DFT results

silver monobromide (AgBr) (P-3m1), spin polarisation off
functional: hybrid DFT (HSE06)
calculated least direct gap: 1.39 eV
density: 5.38 g/cm³
observed: AgBr (cubic, Fm-3m): density = 6473 kg/m³ (293 K); AgBr (phase not stated): smallest direct gap = 4.44 eV (4.2 K, exciton peak plus binding energy, optical absorption)

Be2(PO4)F (C2/c)
functional: hybrid DFT (HSE06)
calculated least direct gap: 8.16 eV

Ga2P3H3 (Cc)
functional: hybrid DFT (HSE06)
calculated least direct gap: 3.08 eV

MnPd2F6 (P-31m)
functional: PBE0
calculated least direct gap: 3.66 eV
density: 5.23 g/cm³

SbCl3F6 (P2/c)
functional: r²SCAN+D4
calculated least direct gap: 2.55 eV

thallium monochloride (TlCl) (Fm-3m)
functional: r²SCANh
calculated least direct gap: 3.24 eV
density: 5.95 g/cm³
observed: density = 6.37 g/cm³ (NaCl structure); TlCl (CsCl structure, Pm-3m): smallest direct gap = 3.41 eV (4.2 K, X6+ to X6-)

AgMgVF6 (Imma)
functional: hybrid DFT (HSE06)
calculated least direct gap: 3.37 eV

Cd(OH)2 (Cmc21)
functional: hybrid DFT (HSE06)
calculated least direct gap: 3.21 eV

RbLuSe2 (P63/mmc)
functional: hybrid DFT (HSE06)
calculated least direct gap: 3.18 eV

γ-MnO(OH) (P21/c)
functional: r²SCAN+rVV10
calculated least direct gap: 1.38 eV

Ba3GaO3(BO3) (P-3), spin polarisation off
functional: r²SCAN+U
calculated least direct gap: 3.43 eV

Rb3MgH5 (I4/mcm)
functional: DFT (r2SCAN)
calculated least direct gap: 3.51 eV

Tl7O2F3 (R3m)
functional: HSE06+D3
calculated least direct gap: 0.14 eV
calculated band gap with spin-orbit coupling: 0.05 eV
density: 9.28 g/cm³
energy above competing phases: 125 meV/atom

AgCuBr2 (P-42m)
functional: hybrid DFT (HSE06)
calculated least direct gap: 2.23 eV

Na4BaBi2 (R-3m)
functional: hybrid DFT (HSE06)
calculated least direct gap: 0.67 eV

silicon(IV) oxide (SiO2) (I4/mcm)
functional: r²SCAN0
calculated least direct gap: 8.72 eV
density: 2.62 g/cm³
observed: SiO2 (P42/mnm): optical gap = 8.75 eV (single crystal, 290 K, optical absorption threshold); SiO2 (amorphous, fused silica): density = 2.21 g/cm³ (298 K)